formula  space group  functional  volume [Å³/atom]  experiment
monoclinic CaY6ThC10  Pm  r2SCAN meta-GGA  16.4  -
monoclinic UO2(SeO4)  P21/c  r2SCAN+D4  15.2  volume = 15.43 Å³/atom (diffraction)
tetragonal NdBi2CuO4Cl2  I-4m2  HSE06 hybrid DFT  18.0  -
Cs2GaTaSe4S  C2/m  r2SCAN+rVV10  35.3  -
Er2Sn2O7  Fd-3m  r2SCAN meta-GGA  12.5  -
monoclinic Li3Hf9Ni3Pd5PtAl3Sn6  Cm  r2SCAN meta-GGA  18.2  -
triclinic MgMo6Se8  P-1  r2SCAN meta-GGA  21.1  -
rhombohedral Hf2W3Ru  R-3m  r2SCAN meta-GGA  17.7  -
triclinic CrSiTeO8  P-1  r2SCAN+rVV10  13.7  -
Sc5As2Se  P4/nmm  r2SCAN meta-GGA  20.0  -
tetragonal Fe2Au  I4/mmm  r2SCAN meta-GGA  13.8  -
GaSiTe  P-3m1  r2SCAN+D4  26.8  -
bixbyite Ga2O3  -  r2SCAN meta-GGA  9.9  Ga2O3 (C2/m): volume = 10.44 Å³/atom (273 K, diffraction)
trigonal ZrTi2N3  P-3m1  r2SCAN meta-GGA  10.3  -
Sc7Ga(AsO4)8  I-42m  r2SCAN meta-GGA  11.4  -
triclinic Mg17RuMo6O36  P1  HSE06 hybrid DFT  10.4  -